First-principles data

| crystal | space group | expt. | functional | result |
|---|---|---|---|---|
| tetragonal Ba$_3$Y$_2$O$_5$Cl$_2$ | I4/mmm, No. 139 | - | r2SCAN | calculated min. direct gap 4.20 eV |
| tetragonal Eu$_2$ZnO$_2$BrCl | I4mm, No. 107 | - | HSE06 | calculated min. direct gap 2.42 eV |
| rhombohedral Li$_3$MnAmN$_3$ | R$\bar{3}$, No. 148 | - | HSE06 | calculated min. direct gap 0.64 eV |
| cubic SrCl$_2$ | - | band gap = 7.5 eV (Cl K and L2) | HSE06 | calculated min. direct gap 6.82 eV; calculated SOC-corrected band gap 6.67 eV |